Q: What does GGA-PBE give for ordered In0.5Al0.5N (space group #156) (+3% uniaxial strain parallel to [0001]) (remark: without LO-TO splitting)?
A: The highest zone-center phonon is 656 cm⁻¹.

Task: estimate the r²SCAN result for NbMo2 (space group #164) (+3.6% (0001) biaxial strain, out-of-plane dimension fixed) (remark: without LO-TO splitting).
Answer: highest zone-center phonon 204 cm⁻¹

Task: estimate the MACE-MPA-0 (machine-learned potential) result for Sn2LaNbO6 (space group #12) (remark: without LO-TO splitting).
Answer: highest zone-center phonon 716 cm⁻¹

Task: estimate the GGA-PBEsol result for CoCu (space group #187) (remark: without LO-TO splitting).
Answer: highest zone-center phonon 277 cm⁻¹

Q: What does EAM (force field) give for Co2PdNi (space group P-6m2) (remark: without LO-TO splitting)?
A: The highest zone-center phonon is 298 cm⁻¹.

Task: estimate the GGA-PBE result for a sheet of SnBi2Te4 (remark: without LO-TO splitting).
Answer: highest zone-center phonon 140 cm⁻¹

As measured, unstrained Sb2SeTe2 (rhombohedral tetradymite-type, R-3m) has a highest zone-centre phonon of 168 cm⁻¹ (300 K, polarised micro-Raman).
Q: What does MACE-MPA-0+D3(BJ) (machine-learned potential) give for tetradymite-type Sb2SeTe2 (space group R-3m) (+3% biaxial strain in the (0001) plane) (remark: without LO-TO splitting)?
A: The highest zone-center phonon is 170 cm⁻¹.

Task: estimate the GGA-PBEsol result for α-magnesium antimonide (-2% biaxial strain parallel to (10-10)) (remark: without LO-TO splitting).
Answer: highest zone-center phonon 250 cm⁻¹

Q: What does LDA give for cadmium(II) chloride (space group #166) (+1.5% (0001) biaxial strain, out-of-plane dimension fixed) (remark: without LO-TO splitting)?
A: The highest zone-center phonon is 226 cm⁻¹.

Q: What does RPBE give for rock-salt hafnium monocarbide (-1% biaxial strain parallel to (001)) (remark: without LO-TO splitting)?
A: The highest zone-center phonon is 452 cm⁻¹.

Q: What does PET-OMAD-S (machine-learned potential) give for SnGe (space group F-43m) (remark: without LO-TO splitting)?
A: The highest zone-center phonon is 227 cm⁻¹.

Task: estimate the GGA-PBEsol result for IrRhAl2 (space group #123) (remark: without LO-TO splitting).
Answer: highest zone-center phonon 427 cm⁻¹

Q: What does PET-OMat-S (machine-learned potential) give for Cd3MnS4 (space group #38) (remark: without LO-TO splitting)?
A: The highest zone-center phonon is 283 cm⁻¹.

Q: What does GFN1-xTB (tight binding) give for a 2D sheet of MoSSe (in-plane strain: +4.8%, biaxial) (remark: without LO-TO splitting)?
A: The highest zone-center phonon is 354 cm⁻¹.

Task: estimate the LDA result for chromium dibromide (space group #12) (under 3 GPa pressure) (remark: not the ground state; doubtful: it relaxed to a cell whose proportions differ from the given one's by over 8%; without LO-TO splitting).
Answer: highest zone-center phonon 254 cm⁻¹

Task: estimate the MACE-MPA-0+D3(BJ) (machine-learned potential) result for MgCdZnO3 (space group #4) (remark: without LO-TO splitting).
Answer: highest zone-center phonon 575 cm⁻¹

Task: estimate the GGA-PBE result for RuAl2 (space group #139) (remark: without LO-TO splitting).
Answer: highest zone-center phonon 445 cm⁻¹

Task: estimate the PET-OMat-S (machine-learned potential) result for CdPbS2 (space group #156) (lattice parameters set to CdHgS2 values) (remark: without LO-TO splitting).
Answer: highest zone-center phonon 314 cm⁻¹

Task: estimate the PBE+D3(BJ) result for PbMnI4 (space group #166) (remark: without LO-TO splitting).
Answer: highest zone-center phonon 168 cm⁻¹

Q: What does PET-OMat-S (machine-learned potential) give for RuCo3GeSi3 (space group R3) (remark: without LO-TO splitting)?
A: The highest zone-center phonon is 403 cm⁻¹.

In experiments on unstrained InTaO4 (P2/c), the highest zone-centre phonon is 829 cm⁻¹ (powder, Raman scattering).
Task: estimate the r²SCAN result for InTaO4 (space group P2/c) (on the lattice of GdTaO4) (remark: without LO-TO splitting).
Answer: highest zone-center phonon 784 cm⁻¹

In the lab, Si0.75Ge0.25 (diamond-type random alloy, Fd-3m) shows a highest zone-centre phonon of 502 cm⁻¹ (film, 300 K, Raman scattering).
Task: estimate the GGA-PBE result for GeSi3 (space group P-4m2) (+3.6% biaxial strain in the (100) plane) (remark: without LO-TO splitting).
Answer: highest zone-center phonon 460 cm⁻¹

Task: estimate the GFN1-xTB (tight binding) result for omega-phase titanium (-1.6% biaxial strain parallel to (11-20)) (remark: without LO-TO splitting).
Answer: highest zone-center phonon 289 cm⁻¹

Task: estimate the GGA-PBEsol result for SrCd3F8 (space group Pm-3m) (at 4 GPa) (remark: without LO-TO splitting).
Answer: highest zone-center phonon 407 cm⁻¹

Task: estimate the MACE-MPA-0 (machine-learned potential) result for YSc2N3 (space group #71) (remark: without LO-TO splitting).
Answer: highest zone-center phonon 541 cm⁻¹

Q: What does PET-OMat-S (machine-learned potential) give for In3AlP3Bi (space group #38) (remark: doubtful: it relaxed to a cell whose proportions differ from the given one's by over 8%; without LO-TO splitting)?
A: The highest zone-center phonon is 351 cm⁻¹.

Task: estimate the GGA-PBEsol result for CdAl4As4S (space group #160) (remark: without LO-TO splitting).
Answer: highest zone-center phonon 446 cm⁻¹

Q: What does MACE-MPA-0 (machine-learned potential) give for YScTa2O8 (space group #5) (remark: without LO-TO splitting)?
A: The highest zone-center phonon is 784 cm⁻¹.

Task: estimate the PBE+D3(BJ) result for CdSnBr6 (space group R3) (remark: without LO-TO splitting).
Answer: highest zone-center phonon 207 cm⁻¹

Task: estimate the PET-OMAD-S (machine-learned potential) result for ordered Mo0.5W0.5O3 (space group #99) (remark: without LO-TO splitting).
Answer: highest zone-center phonon 997 cm⁻¹

Q: What does PET-MAD-S 1.6 (machine-learned potential) give for ordered PbS0.5Se0.5 (space group #10) (-1% biaxial strain parallel to (010)) (remark: without LO-TO splitting)?
A: The highest zone-center phonon is 202 cm⁻¹.

Q: What does PET-OMAD-S (machine-learned potential) give for InGa2As3 (space group I-4m2) (-1.2% biaxial strain in the (001) plane) (remark: without LO-TO splitting)?
A: The highest zone-center phonon is 251 cm⁻¹.